Q: What does HSE06 give for Pb2SeTe (space group P4/nmm, No. 129) (+1.6% (001) biaxial strain)?
A: The lattice constant a is 4.568 Å, the lattice constant c is 12.67 Å, the density is 7.801 g/cm³, the mean distance to the nearest neighbour is 3.102 Å, the shortest distance from Te to its first shell of neighbours is 3.232 Å and the longest distance from Te to its first shell of neighbours is 3.302 Å.

Q: What does r2SCAN give for CaIrO3-type MgSiO3 (-1% strain applied along the [010] axis)?
A: The lattice constant a is 2.685 Å, the lattice constant b is 8.989 Å, the lattice constant c is 6.665 Å, the density is 4.145 g/cm³, the mean distance to the nearest neighbour is 1.841 Å and the shortest distance from Mg to its first shell of neighbours is 2.019 Å.
Experiment gives unstrained MgSiO3 (enstatite, Pbca) a density of 3.21 g/cm³ (theoretical density).

Task: estimate the HSE06+D3 result for BiTeF (space group P3m1, No. 156) (+1.6% strain applied along the [11-20] axis).
Answer: lattice constant a 4.171 Å, lattice constant c 5.049 Å, density 7.688 g/cm³, mean distance to the nearest neighbour 2.674 Å, shortest distance from F to its first shell of neighbours 2.518 Å and longest distance from F to its first shell of neighbours 2.546 Å

Q: What does PBEsol give for BeMgAsH (space group P3m1, No. 156)?
A: The lattice constant a is 3.687 Å, the lattice constant c is 4.324 Å, the density is 3.564 g/cm³, the mean distance to the nearest neighbour is 1.825 Å and the mean distance from Mg to its 3 nearest neighbours is 2.159 Å.

Task: estimate the r2SCAN result for Ta3HfC4 (space group Cmmm, No. 65).
Answer: lattice constant a 6.369 Å, lattice constant b 9.006 Å, lattice constant c 3.179 Å, density 14.01 g/cm³ and mean distance to the nearest neighbour 2.238 Å

Task: estimate the PBEsol result for AuAgSr2O4 (space group C2/m, No. 12).
Answer: lattice constant a 7.182 Å, lattice constant b 9.503 Å, lattice constant c 3.591 Å, density 7.374 g/cm³, mean distance to the nearest neighbour 2.155 Å and β of the conventional cell 91.17 °

Q: What does r2SCAN give for PtMg2SrGe (space group I4mm, No. 107)?
A: The lattice constant a is 4.451 Å, the lattice constant c is 11.34 Å, the density is 5.970 g/cm³ and the mean distance to the nearest neighbour is 2.744 Å.

Q: What does r2SCAN give for Cu2V3 (space group I4/mmm, No. 139) (at p = 4 GPa)?
A: The lattice constant a is 2.991 Å, the lattice constant c is 13.74 Å, the density is 7.563 g/cm³, the mean distance to the nearest neighbour is 2.500 Å and the mean distance from the V site to its first shell of neighbours is 2.664 Å.

Task: estimate the r2SCAN result for MgZnO2 (space group R3m) (at 4 GPa).
Answer: lattice constant a 3.201 Å, lattice constant c 15.57 Å, density 4.388 g/cm³, mean distance to the nearest neighbour 1.949 Å, shortest distance from O to its first shell of neighbours 1.944 Å and longest distance from O to its first shell of neighbours 1.968 Å

Task: estimate the r2SCAN result for SnTlScBr6 (space group P312, No. 149) (-0.75% strain applied along the [1-100] axis).
Answer: lattice constant a 7.327 Å, lattice constant c 6.990 Å, density 4.303 g/cm³, mean distance to the nearest neighbour 2.770 Å, shortest distance from Sc to its first shell of neighbours 2.664 Å and longest distance from Sc to its first shell of neighbours 2.668 Å

Q: What does r2SCAN give for InGa4P3As2 (space group I-4m2)?
A: The lattice constant a is 3.967 Å, the lattice constant c is 28.27 Å, the density is 4.751 g/cm³ and the mean distance to the nearest neighbour is 2.418 Å.

Q: What does rVV10 give for Ga2Hg2S3Te (space group P3m1, No. 156) (at p = 1 GPa)?
A: The lattice constant a is 4.080 Å, the lattice constant c is 14.72 Å, the density is 5.984 g/cm³, the mean distance to the nearest neighbour is 2.557 Å and the mean distance from the Hg site to its 4 nearest neighbours is 2.547 Å.

Task: estimate the r2SCAN result for InAl3As4 (space group P-43m, No. 215) (at p = 3 GPa).
Answer: lattice constant a 5.706 Å, density 4.430 g/cm³, mean distance to the nearest neighbour 2.455 Å, shortest distance from Al to its first shell of neighbours 2.437 Å, longest distance from Al to its first shell of neighbours 2.437 Å and change in volume -3.805 %

Task: estimate the HSE06 result for FeInB2O6 (space group R-3, No. 148) (-1% strain applied along the [11-20] axis) (remark: not the ground state).
Answer: lattice constant a 4.727 Å, lattice constant c 15.10 Å, density 4.947 g/cm³, mean distance to the nearest neighbour 1.516 Å, shortest distance from B to its first shell of neighbours 1.371 Å and longest distance from B to its first shell of neighbours 1.373 Å

Task: estimate the r2SCAN result for L12 Pd3Fe.
Answer: lattice constant a 3.861 Å, density 10.82 g/cm³, mean distance to the nearest neighbour 2.730 Å, shortest distance from Pd to its first shell of neighbours 2.730 Å and longest distance from Pd to its first shell of neighbours 2.730 Å
When it is measured, a = 3.854 Å (ordered AuCu3 type, 296 K, X-ray powder diffraction).

Q: What does r2SCAN give for Sn2HgMgAs4 (space group I-4, No. 82)?
A: The lattice constant a is 6.120 Å, the lattice constant c is 11.98 Å, the density is 5.639 g/cm³, the mean distance to the nearest neighbour is 2.624 Å and the mean distance from As to its 4 nearest neighbours is 2.632 Å.

Q: What does r2SCAN give for CaMg3Zn (space group I4mm)?
A: The lattice constant a is 4.360 Å, the lattice constant c is 13.12 Å, the density is 2.376 g/cm³ and the mean distance to the nearest neighbour is 2.841 Å.

Q: What does r2SCAN+D3(BJ) give for WSTe (space group P-3m1, No. 164)?
A: The lattice constant a is 3.344 Å, the lattice constant c is 13.32 Å, the density is 8.845 g/cm³, the mean distance to the nearest neighbour is 2.521 Å, the shortest distance from Te to its first shell of neighbours is 2.706 Å and the longest distance from Te to its first shell of neighbours is 2.706 Å.

Task: estimate the r2SCAN result for VCdCuO4 (space group Cmcm, No. 63).
Answer: lattice constant a 5.983 Å, lattice constant b 8.992 Å, lattice constant c 6.492 Å, density 5.532 g/cm³, mean distance to the nearest neighbour 1.828 Å and mean distance from Cd to its 6 nearest neighbours 2.299 Å
When it is measured, a = 5.921, b = 9.065, c = 6.635 Å (diffraction, on the paper's own axes).

Task: estimate the r2SCAN result for ZnMg3O4 (space group P3m1, No. 156) (-0.75% (0001) biaxial strain).
Answer: lattice constant a 3.215 Å, lattice constant c 10.47 Å, density 3.584 g/cm³, mean distance to the nearest neighbour 1.964 Å, shortest distance from O to its first shell of neighbours 1.954 Å and longest distance from O to its first shell of neighbours 1.980 Å

Task: estimate the r2SCAN result for IrCo2Al3 (space group P4/mmm).
Answer: lattice constant a 2.905 Å, lattice constant c 8.590 Å, density 8.959 g/cm³, mean distance to the nearest neighbour 2.485 Å and mean distance from Al to its 14 nearest neighbours 2.670 Å

Q: What does r2SCAN give for ScSbSe (space group P4/nmm, No. 129) (+1.5% strain applied along the [001] axis)?
A: The lattice constant a is 3.845 Å, the lattice constant c is 9.997 Å, the density is 5.521 g/cm³, the mean distance to the nearest neighbour is 2.804 Å, the shortest distance from Sb to its first shell of neighbours is 2.970 Å and the longest distance from Sb to its first shell of neighbours is 3.086 Å.

Task: estimate the PBEsol result for YCa2S3 (space group P-3m1, No. 164).
Answer: lattice constant a 3.914 Å, lattice constant c 9.701 Å, density 3.422 g/cm³ and mean distance to the nearest neighbour 2.768 Å

Q: What does r2SCAN give for AlInSe2 (space group Cc, No. 9)?
A: The lattice constant a is 9.669 Å, the lattice constant b is 9.396 Å, the lattice constant c is 6.456 Å, the density is 4.527 g/cm³, the mean distance to the nearest neighbour is 2.520 Å and the β of the conventional cell is 131.4 °.